r²SCAN run on AlB2PAs2 (Imm2) finished: electron effective mass m* = 0.36 m_e
r²SCAN run on SnPt2Y2 (Immm, No. 71) finished: E_form = -1.2 eV atom⁻¹
GGA-PBEsol run on Y2Mn3FeAl4C2 (Fmmm) finished: ΔE_mix vs. P4/mmm YMn2Al2C and P4/mmm YFe2Al2C = 3.271 meV atom⁻¹, polycrystalline Poisson's ratio ν (Hill average) = 0.229, longitudinal sound speed in the polycrystalline material = 7.360 km/s, polycrystalline shear wave velocity = 4.362 km/s, elastic Debye temperature θD = 601.4 K
WC run on tetragonal BiOBr (remark: doubtful: it includes the strain energy of another functional's geometry) finished: E_form = -1.2 eV atom⁻¹ [experimental value: formation enthalpy = -297 kJ/mol]
GGA-PBEsol run on IrTa2 (I4/mcm, No. 140) finished: C33 = 449.3 GPa, C44 = 86.82 GPa, direction-averaged Drude plasma frequency = 3.269 eV, ωp (basal plane) = 3.117 eV, c-axis Drude plasma frequency = 3.554 eV, orientationally averaged ρλ figure of merit = 14.03 10⁻¹⁶ Ω m²
optB88-vdW run on RbCsN3I (P4212, No. 90) finished: mean atomic volume = 28 Å^3/atom
PET-OMat-S (machine-learned potential) run on CaYZn2Ge2 (P-3m1) (remark: without LO-TO splitting) finished: highest Γ-point phonon frequency = 247 cm^-1
GGA-PBEsol run on Au2CuSbSe4 (I-42m), at 2 GPa finished: mean atomic volume = 24 Å^3/atom
optB88-vdW run on SnIn (P4/mmm, No. 123) finished: wavenumber of the lowest-lying optical phonon at the Brillouin zone centre (negative if imaginary) = 19.84 cm^-1
HSE run on Zr2ZnN (R-3m) (remark: without LO-TO splitting) finished: highest Γ-point phonon frequency = 526 cm^-1
PET-OMAD-S (machine-learned potential) run on TaHfSi (P4/nmm, No. 129) finished: E_form = -0.7 eV atom⁻¹
r²SCAN run on NaO (P63/mmc, No. 194) finished: wavenumber of the lowest-lying optical phonon at the Brillouin zone centre (negative if imaginary) = 106.8 cm^-1, orientationally averaged electronic relative permittivity εr,∞ = 2.467, polarization-averaged long-wavelength refractive index = 1.571, double refraction (ne − no) = 0.189
GGA-PBEsol run on CuPt (P4/nmm, No. 129) (remark: without LO-TO splitting) finished: highest Γ-point phonon frequency = 246 cm^-1
r²SCAN run on Cu2MgSiSeTe3 (Cm, No. 8), biaxially strained by +0.75% in the (001) plane (remark: without LO-TO splitting) finished: highest Γ-point phonon frequency = 365 cm^-1
BLYP run on beta-HgS (F-43m), +0.5% uniaxial strain along [001] finished: mean atomic volume = 29 Å^3/atom [experimental value: unstrained HgS (F-43m): volume = 25.05 Å³/atom (diffraction)]
GGA-PBEsol run on Al2ZnSeTe3 (P1, No. 1) finished: E_form = -0.5 eV atom⁻¹